formula & space group & case & theory & result & experiment \\
\hline
MoWSe4 & #59 & ultrathin sheet, layer number N = 1 & PBE+D3(BJ) & calculated band gap 1.5 eV & Mo0.5W0.5Se2 (monolayer, P63/mmc): optical gap 1.65 eV (monolayer, 12 K, photoluminescence) \\
ZnMgO2 & #160 & (11-20)-oriented surface, t_film = 8.2 Å & DFT-PBE & CBM depth below vacuum 3.6 eV & - \\
ZrHfGe2O8 & #5 & neutral fluorine in an interstitial position, 24 atoms/cell & DFT (LDA) & M_tot per cell 1 μB; maximum site-projected spin moment 0.189 μB & - \\
Ga2TeSe & #164 & ultrathin sheet, layer count 3 & rev-vdW-DF2 & calculated band gap 0.6 eV & GaTe0.5Se0.5 (alloy, monoclinic, C2/m): band gap 1.8 eV (nanostructure, photoluminescence) \\